Cd4HgS3Te2 (No. 160), shear strain of +4.5% between the [11-20] and [1-100] directions by HISS → calculated minimum direct band gap 0.519 eV, strain energy per atom 4.098 meV atom⁻¹, shear stress τ 0.984 GPa
Cd3HgS2Te2 (No. 156), under 6 GPa by HSE06 → calculated minimum direct band gap 0.603 eV
OsBi2 (Pnnm) by LAK (remark: doubtful: the gap is so narrow that the bands may be crossed or inverted) → calculated minimum direct band gap 0.556 eV
Pb4Cd2S3Se3 (No. 12) by HSE06 → calculated minimum direct band gap 1.201 eV
Li4NBr (No. 166) by r2SCAN → calculated minimum direct band gap 2.509 eV
Li2BaCaAs2 (No. 164), lattice fixed to that of Li2BaCaP2 by PBEsol → calculated minimum direct band gap 0.714 eV
K2YO6I (Fm-3m), +1% biaxial strain in the (001) plane by DD-PBE0 → calculated minimum direct band gap 5.524 eV
Mg2CdHgZn2Te6 (No. 3), +1.2% (001) biaxial strain by r²SCAN+SOC → calculated minimum direct band gap 0.811 eV
CaF2 (No. 225), uniaxial strain ∥ [110]: +2% by HSE06 → calculated minimum direct band gap 9.627 eV [experimental value: unstrained CaF2 (Fm-3m): smallest direct gap 12.1 eV (far-UV reflectance)]
h-BN (No. 194), uniaxial strain ∥ [1-100]: +0.75% by RS-DDH → calculated minimum direct band gap 6.772 eV [experimental value: BN (hexagonal (layered), P63/mmc): smallest direct gap 6.42 eV (film, 300 K, photocurrent excitation spectroscopy)]
MgCd4ZnSe6 (No. 156) by HSE06 → calculated minimum direct band gap 1.812 eV
YSeO3F (P21/m), -0.75% uniaxial strain along [100] by evGW0@PBEsol → calculated minimum direct band gap 6.861 eV
BeCdO2 (No. 122), uniaxial strain ∥ [100]: +1% by DD-PBE0 → calculated minimum direct band gap 3.293 eV
TiSiC2 (No. 160), under 3 GPa by r²SCAN-L → calculated minimum direct band gap 1.503 eV
BeCd2Zn2Te5 (No. 160) by r2SCAN → calculated minimum direct band gap 1.414 eV
Cs2AgCl7 (No. 139), uniaxial strain ∥ [001]: +1.6% by AM05 → calculated minimum direct band gap 0.950 eV
In2BNP2 (No. 8) by HISS → calculated minimum direct band gap 1.152 eV
BaSrZnTeO6 (F-43m) by HSE06 → calculated minimum direct band gap 3.014 eV
B2Ga2Al3P7 (No. 160), lattice fixed to that of B2Ga2Al3As7 by PBEsol → calculated minimum direct band gap 0.688 eV
SnGeSeTe (P21/m), -1% uniaxial strain along [010] by DD-PBE0 (remark: doubtful: the step to a band edge, which was taken from another method's bands, may not hold here) → calculated minimum direct band gap 0.698 eV
SrCa5Te6 (No. 12) by HSE12+SOC → calculated minimum direct band gap 3.097 eV, hole effective mass (harmonic mean over directions) 0.301 mₑ
InHgF3 (No. 221) by evGW@r²SCAN → calculated minimum direct band gap 6.075 eV
MgAl2O4 (Cmcm), +0.75% uniaxial strain along [100] by HSE06 → calculated minimum direct band gap 7.096 eV
SiGe3O8 (No. 81), +2.4% (001) biaxial strain by r2SCAN → calculated minimum direct band gap 4.963 eV
Ba3In2O6 (No. 139) by GW (G0W0 from HSE06) → calculated minimum direct band gap 3.078 eV
GeSi7 (No. 156), lattice fixed to that of SnSi7 by GFN1-xTB (tight binding) → calculated minimum direct band gap 0.924 eV
MgZnO2 (P4/nmm), -3% biaxial strain in the (001) plane by DD-RSH-CAM → calculated minimum direct band gap 6.201 eV [experimental value: MgZnO2 (alloy, P63mc): band gap 4.5 eV (film)]
chalcostibite CuSbS2 (No. 62) by LDA → calculated minimum direct band gap 0.715 eV [experimental value: smallest direct gap 1.6 eV (300 K, optical absorption)]
KTe (No. 55) by DD-PBE0 → calculated minimum direct band gap 1.747 eV
YAlCO (No. 186) by TPSSh → calculated minimum direct band gap 2.848 eV
CsBeBrCl2 (Cc), +2.4% uniaxial strain along [100] by HSE06 → calculated minimum direct band gap 6.407 eV
CsCl2 (I4/mmm) by r2SCAN → calculated minimum direct band gap 2.692 eV